Computed values

Crystal; Symmetry; System; measured; Theory; Remark; Result
Na3CoO(CO3)2; P-1; -; -; r2SCAN+U; -; net magnetization 0.00 Bohr magnetons per atom
Zn5Al6SiO16; P2/m; -; -; DFT-HSE06; -; "theoretical Eg (direct) 4.99 eV; ρ 4.83 g/cm^3; formation energy ΔEcp relative to the most competing phases 35 meV/atom"
SrIrAs; I4_1md; -; -; DFT-r2SCAN; -; bulk modulus K 98 GPa
Ni2GaO4; Fd-3m; -; -; r2SCAN+U; -; "ρ 6.00 g/cm^3; density of states at the Fermi level 0.385 per eV per atom"
Tc3Mn4Os; Pm; (1 0 0) surface plane; -; DFT-r2SCAN; -; specific surface energy 2.41 J m-2
Nb2SiO5; Fdd2; -; -; DFT-r2SCAN; -; theoretical band gap Eg 0.64 eV
AgBiTeSe; F-43m; -; -; r2SCAN+rVV10; -; "ρ 8.14 g/cm^3; formation energy ΔEcp relative to the most competing phases 30 meV/atom; cohesive energy 2.97 eV/atom"
TaMnAl; Imma; (0 1 0) surface plane; -; DFT-r2SCAN; -; specific surface energy 2.45 J m-2
ThFe2GaC; Cmcm; -; -; DFT-r2SCAN; -; net magnetization 0.00 Bohr magnetons per atom
CaFeVO5; C2/c; -; -; r2SCAN+U; -; "maximum altermagnetic splitting ΔE_max 0.16 eV; avg. altermagnetic splitting ΔE_avg 0.028 eV; energy of the lowest non-altermagnetic order relative to the lowest altermagnetic order 0.9 meV per magnetic atom"
Fe2OCl4; Cmc2_1; -; -; r2SCAN+U+rVV10; -; mean atomic volume 21.7 Å^3/atom
Ni2Pd3; P4/mmm; -; -; DFT-r2SCAN; -; "max. atomic moment 1.10 μB; magnetization 0.44 T; absolute value of the spin polarization at EF 68 %; energy change from FM to the most stable non-FM ordering 9 meV per magnetic atom"
BiGe4Te5; Immm; -; -; r2SCAN+rVV10; -; mean atomic volume 27.6 Å^3/atom
Ba2NiTaO6; Fm-3m; -; -; DFT-r2SCAN; the magnetic order is undecided; net magnetization 0.10 Bohr magnetons per atom
CrRuP; P-62m; -; -; DFT-r2SCAN; -; E_f -0.58 eV/atom
Nb7B2; Cmmm; -; -; DFT-r2SCAN; -; E_f -0.36 eV/atom
rutile-type CrO2; -; -; bulk modulus 235 GPa (powder, high-pressure X-ray diffraction); DFT-r2SCAN; -; bulk modulus K 255 GPa
VMn2C; Pnma; (1 2 1) surface plane; -; DFT-r2SCAN; -; workfunction 4.21 eV
Fe3Sn; Pmmn; -; -; DFT-r2SCAN; -; "ρ 8.39 g/cm^3; formation energy ΔEcp relative to the most competing phases 115 meV/atom; cohesive energy 4.20 eV/atom; density of states at the Fermi level 0.49 per eV per atom"
TiMoCo2Si2; I-42d; -; -; r2SCAN+rVV10; -; "elastic shear modulus 119 GPa; Young's modulus 300 GPa"
Ga2CrO5; Pnnm; -; -; r2SCAN+U; -; theoretical band gap Eg 2.35 eV
SrHf7O15; P-1; -; -; DFT-r2SCAN; -; "ρ 9.47 g/cm^3; formation energy ΔEcp relative to the most competing phases 73 meV/atom; cohesive energy 7.56 eV/atom"
ScFe; C2/m; -; -; DFT-r2SCAN; -; "ρ 4.93 g/cm^3; formation energy ΔEcp relative to the most competing phases 32 meV/atom; cohesive energy 4.44 eV/atom; density of states at the Fermi level 0.57 per eV per atom"
NbO(SeO3)F; Pca2_1; -; -; r2SCAN+rVV10; -; net magnetization 0.00 Bohr magnetons per atom
AgCuPdO2; P2; -; -; DFT-r2SCAN; -; net magnetization 0.00 Bohr magnetons per atom
CoSnF7; P-1; -; -; HSE06+D3; -; theoretical band gap Eg 3.85 eV
In4SnTe3; I4/mcm; -; -; r2SCAN+rVV10; -; bulk modulus K 34 GPa
B20 MnGe; -; -; "saturation moment per atom 0.95 μB (B20, in a saturating field, 5 K, approximate; field-induced technical saturation above about 13 T, helimagnet, magnetization curves)"; DFT-PBEsol; -; net magnetization 0.93 Bohr magnetons per atom
Ti2GeO3; Amm2; -; -; r2SCAN+U; -; "max. atomic moment 0.67 μB; magnetization 0.00 T"
PON; I212121; -; -; DFT-r2SCAN; -; "elastic shear modulus 60 GPa; Young's modulus 133 GPa"
Mg4Fe9Cu2Cd3Al10; Pmmm; -; -; r2SCAN+rVV10; -; bulk modulus K 94 GPa
Ca(BH4)2; P42/m; -; Ca(BH4)2 (phase not stated): density 1.069 g/cm³; DFT-r2SCAN; -; "ρ 1.19 g/cm^3; formation energy ΔEcp relative to the most competing phases 9 meV/atom; cohesive energy 3.40 eV/atom"